Simulation summary

HSEsol gives Mg7Cd8GeSe8S8 in Cm, #8 a theoretical band gap with SOC of 2.18 eV, a density of 4.17 g/cc and a formation energy with respect to competing phases of 87 meV atom⁻¹.
HSE06+D3 predicts that Zn2TaN3 in Cmc21 has a net spin moment of 0.00 μB/atom.
r2SCAN+U gives the neutral V_Mn defect in hübnerite (manganese tungstate) (Mn-rich chemical potentials) a formation enthalpy of 5.27 eV.
r2SCAN gives InNb3O9 in P21 a bulk modulus B0 of 99 GPa.
r2SCAN gives the (10-1) facet of NiGa7Si8O28 in P1, #1 (remark: may be polar) a surface energy γ of 0.99 J/m2.
r2SCAN gives AgGe2As3 in Cc, #9 an average volume per atom of 23.9 Å³/atom.
r2SCAN gives LaCoGeN in P4/nmm, #129 an average volume per atom of 18.2 Å³/atom.
PBEsol gives L21 LuCu2In an average volume per atom of 16.8 Å³/atom. Measurements on LuCu2In (Fm-3m) find a volume of 17.24 Å³/atom (diffraction).
HSE06 gives LiIn7Nb8F48 in R-3 a theoretical direct band gap of 3.74 eV.
AMSET in r2SCAN with spin-orbit coupling gives Pb2Ti3O8 in C2/m, #12 (temperature: 300, carriers: electrons, doping: 19) an electron mobility at 300 K (AMSET) of 12 cm²/(V s), an n-type Seebeck coefficient S (10¹⁹ cm⁻³, 300 K, AMSET) of -290 μV K⁻¹ and an AMSET-calculated power factor (PF) at 300 K, maximised over electron concentration of 4.8 μW/(cm K²).
r2SCAN+rVV10 predicts that HfSn2Se4 in R-3m, #166 has an average volume per atom of 28.2 Å³/atom.
r2SCAN predicts that TaPd8 in I4/mmm, #139 has a shear modulus of 67 GPa and a Young's modulus of 182 GPa.
r2SCAN predicts that the (21-32) facet of Zr5Al3N in P6_3/mcm, #193 has a work function φ of 3.50 eV.
r2SCAN+rVV10 predicts that ordered ZnTe0.75Se0.25 in I-42m, #121 has a density of 5.64 g/cc, a formation energy with respect to competing phases of 12 meV atom⁻¹ and an atomization energy per atom of 2.71 eV/atom.
r2SCAN gives Ta3C2 in Immm, #71 a bulk modulus B0 of 269 GPa.
r2SCAN predicts that GdNiAl4 in Cmcm, #63 has a bulk modulus B0 of 97 GPa.
r2SCAN+rVV10 predicts that BiInO4 in Cmmm, #65 has an average volume per atom of 13.3 Å³/atom.
r2SCAN+rVV10 gives the (211) surface of TiIr in Pm-3m a work function φ of 4.13 eV.
r2SCAN gives the (001) facet of BaAu3In3 in Pmmn, #59 (remark: on the Ba side of (001), N next to Ba, H to Au and Ba) a DFT-r2SCAN reaction barrier for NH3 dissociation starting from the free molecule and clean surface of 0.37 eV, a NH3 dissociation barrier relative to the adsorbed molecule at the r2SCAN level of 1.00 eV and a r2SCAN saddle-point energy for NH3 dissociation of 0.37 eV.
r2SCAN gives Cs2Pd(BrO3)6 in R-3, #148 a net spin moment of 0.00 μB/atom.
r2SCAN predicts that WIr2Zn in Pmmm, #47 has a net spin moment of 0.00 μB/atom.
r2SCAN predicts that the (0001) facet of GdCo3B2 in P6/mmm, #191 has a surface energy γ of 2.29 J/m2.
r2SCAN predicts that ZnCo3Fe8O16 in P-4m2, #115 has a theoretical Eg of 0.00 eV.
band alignment in G0W0 (on r2SCAN's bands) predicts that the (10-1) facet of monoclinic strontium zinc tungstate (remark: about 1.4 eV less on a face of like energy) has a G0W0 ionization potential of 7.67 eV and a depth of the G0W0 conduction band minimum below the vacuum level at the most stable surface of 2.65 eV.
r2SCAN+rVV10 predicts that the (001) facet of HfGeTe in P4/nmm, #129 has a work function φ of 4.71 eV.
the study of a defect (r2SCAN+rVV10, against HSE06's band edges) predicts that the Cu_i defect in ordered Sb2Se2.625S0.375 in P-1, #2 has a defect formation energy for a midgap Fermi level, minimized over the allowed atomic chemical potentials of 0.40 eV and a formation energy of the interstitial with the Fermi level at midgap, referenced to the pure element of 0.14 eV.
r2SCAN+U gives BaNiTeO6 in P312, #149 a high-frequency dielectric constant of 4.67, a lowest optical phonon frequency at Γ of 93 1/cm and a highest phonon frequency at Γ with the non-analytical term correction of 705 1/cm.
r2SCAN+rVV10 gives Cd4TeSeS2 in I-42m, #121 a density of 5.33 g/cc, a formation energy with respect to competing phases of 24 meV atom⁻¹ and an atomization energy per atom of 2.76 eV/atom.
r2SCAN+rVV10 predicts that Sc5GeS4 in I4/m, #87 has an elongation of the Wulff polyhedron of 1, a Wulff shape flatness of 1.016, a weighted surface energy γ̄ (Wulff shape) of 0.86 J/m2, a formation energy of a 5 nm nanoparticle of -1.797 eV/atom and a sphericity Ψ of the equilibrium particle shape of 0.81.
r2SCAN predicts that La2ScGaO6 in P2_1/c, #14 has a ΔHf of -3.40 eV/atom.
HSE06 gives orthorhombic vanadium(III) phosphate in Cmcm, #63 an average volume per atom of 10.8 Å³/atom. Measurements on VPO4 (Cmcm) find a volume of 10.65 Å³/atom (diffraction).
r2SCAN+rVV10 predicts that TbSb3S6 in P2_1/m, #11 has a density of 4.87 g/cc and a formation energy with respect to competing phases of 3 meV atom⁻¹.